Simulation summary

Q: What does GGA-PBEsol give for BaAsSi (space group #187)?
A: The atomic volume is 27 Å^3/atom.

Task: estimate the r²SCAN+rVV10 result for SnSTe (space group #12) ((100) biaxial strain, ε = -0.8%).
Answer: atomic volume 29 Å^3/atom

Q: What does GGA-PBEsol give for SbSO (space group #139) (+2% uniaxial deformation along [110])?
A: The atomic volume is 17 Å^3/atom.

Task: estimate the vdW-DF3-opt2 result for HfZr₂SnO₈ (space group #111).
Answer: atomic volume 11 Å^3/atom

Q: What does PET-MAD-S 1.6 (machine-learned potential) give for Ge₂BiSbSe₅ (space group #8)?
A: The atomic volume is 28 Å^3/atom.

Task: estimate the rVV10 result for Ti₃Te₄S₂ (space group #1).
Answer: atomic volume 26 Å^3/atom

Task: estimate the CAM-B3LYP+SOC result for Y2Sc2AlN5 (space group R3m) (+2% uniaxial strain along [1-100]).
Answer: atomic volume 12 Å^3/atom

Q: What does rVV10 give for SiSeSF₅ (space group #8)?
A: The atomic volume is 15 Å^3/atom.

Task: estimate the r²SCAN result for Ge₂MgSe₂Te (space group #71).
Answer: atomic volume 24 Å^3/atom

Q: What does DFT-LDA give for NbRuPd (space group P63/mmc)?
A: The atomic volume is 15 Å^3/atom.

Task: estimate the r²SCAN result for CsAg₃Se₂ (space group #164).
Answer: atomic volume 34 Å^3/atom
In experiments on CsAg3Se2 (C2/m), the volume is 26.02 Å³/atom (diffraction).

Q: What does optPBE-vdW give for Mg₃ZnSe₄ (space group #38) ((010) biaxial strain, ε = +2%)?
A: The atomic volume is 28 Å^3/atom.